Computed values

Formula & Space group & Theory & Magnetization due to electron spin [T] & experimental value \\
\hline
A-site-ordered spinel Cr$_{4}$InLiS$_{8}$ & - & r2SCAN with spin–orbit coupling & 0.53 & - \\
full-Heusler Co$_{2}$MnAs & - & r2SCAN with spin–orbit coupling & 1.48 & - \\
HfFe4Sb & F-43m & r2SCAN with spin–orbit coupling & 1.21 & - \\
MnNi12Sn3 & P4/mmm & r2SCAN with spin–orbit coupling & 0.41 & - \\
SnFe$_{4}$Zr & F$\bar{4}$3m & r2SCAN with spin–orbit coupling & 1.26 & - \\
ZnCr5Se8 & F-43m & r2SCAN with spin–orbit coupling & 0.63 & - \\
GaRhNiMn & F$\bar{4}$3m & r2SCAN with spin–orbit coupling & 1.11 & - \\
GaZnCr$_{4}$C$_{2}$ & P$\bar{6}$m2 & r2SCAN with spin–orbit coupling & 0.06 & - \\
Pt$_{3}$Rh & Pm$\bar{3}$m & r2SCAN with spin–orbit coupling & 0.38 & - \\
Fe$_{3}$Y & P6$_{3}$/mmc & r2SCAN with spin–orbit coupling & 1.21 & Fe3Y (R-3m): saturation moment per atom 1.25 μB \\
Ag$_{3}$CoY$_{4}$ & P4/mmm & r2SCAN with spin–orbit coupling & 0.06 & - \\
AgCr2O6 & P-1 & r2SCAN with spin–orbit coupling & 0.09 & - \\
EuLi$_{2}$SiS$_{4}$ & I$\bar{4}$2m & r2SCAN with spin–orbit coupling & 0.51 & - \\
cubic inverse Heusler SnRhMn$_{2}$ & F$\bar{4}$3m & r2SCAN with spin–orbit coupling & 0.05 & SnRhMn2 (inverse tetragonal Heusler, I-4m2): saturation moment per atom 0.4925 μB (1.8 K, SQUID magnetometry) \\
Mn$_{3}$Sc$_{2}$Si & P6$_{3}$/mmc & r2SCAN with spin–orbit coupling & 0.34 & - \\
Co$_{3}$MnTi$_{2}$ & P$\bar{3}$m1 & r2SCAN with spin–orbit coupling & 0.91 & - \\
hexagonal iron monostannide & - & r2SCAN with spin–orbit coupling & 0.77 & - \\
C15 Fe$_{2}$Hf & Fd$\bar{3}$m & r2SCAN with spin–orbit coupling & 0.97 & saturation moment per atom 0.973 μB (MgCu2 type) \\
Ni$_{4}$MgCa & F$\bar{4}$3m & r2SCAN with spin–orbit coupling & 0.18 & - \\
Co$_{3}$CrSc$_{2}$ & P6$_{3}$/mmc & r2SCAN with spin–orbit coupling & 0.46 & - \\
YMnRh2 & Fm-3m & r2SCAN with spin–orbit coupling & 0.79 & - \\
Fe$_{8}$V$_{4}$La & I4/mmm & r2SCAN with spin–orbit coupling & 0.70 & - \\
Fe5Al3 & Im-3m & r2SCAN with spin–orbit coupling & 1.41 & - \\
sodium tetrahydroxocuprate(II) & Pna2$_{1}$ & r2SCAN with spin–orbit coupling & 0.12 & - \\
vanadium dioxide & Pnma & r2SCAN with spin–orbit coupling & 0.26 & - \\
CoNi & P-3m1 & r2SCAN with spin–orbit coupling & 1.37 & CoNi (alloy, Fm-3m): saturation moment per atom 1.235 μB (magnetic induction) \\
RbGeVTe$_{3}$ & P2$_{1}$/m & r2SCAN with spin–orbit coupling & 0.12 & - \\
InCo$_{3}$C & Pm$\bar{3}$m & r2SCAN with spin–orbit coupling & 0.62 & - \\
GdRhTe & F-43m & r2SCAN with spin–orbit coupling & 1.16 & - \\
InCr4Se8 & F-43m & r2SCAN with spin–orbit coupling & 0.43 & - \\
Sc12Fe6Zn & Im-3 & r2SCAN with spin–orbit coupling & 0.27 & - \\
Co$_{2}$ZrSc & Fm$\bar{3}$m & r2SCAN with spin–orbit coupling & 0.22 & - \\